Calculated properties

Task: estimate the r2SCAN result for ordered Ba0.5Ca0.5S in P63/mmc.
Answer: static dielectric constant κ 11

Task: estimate the r2SCAN+D3(BJ) result for InGaBi2S2 in Cm (+2.25% shear strain between [001] and [010]).
Answer: average distance from each atom to its closest neighbor 2.541 Å, distance from gallium to the closest atom in its first coordination shell 2.365 Å and longest Ga–X distance (X = first-shell neighbor) 2.694 Å

Task: estimate the LDA result for LaVO4 (lanthanum vanadate) in I41/a (initial space group I41/a).
Answer: average volume per atom 13 Å³/atom
As measured, LaVO4 (P21/c) has a volume of 13.90 Å³/atom (293 K, diffraction).

Q: What does HSE06 give for MoRhCu2 in P4/mmm (remark: doubtful: it relaxed to a cell whose proportions differ from the given one's by over 8%)?
A: The average volume per atom is 13 Å³/atom.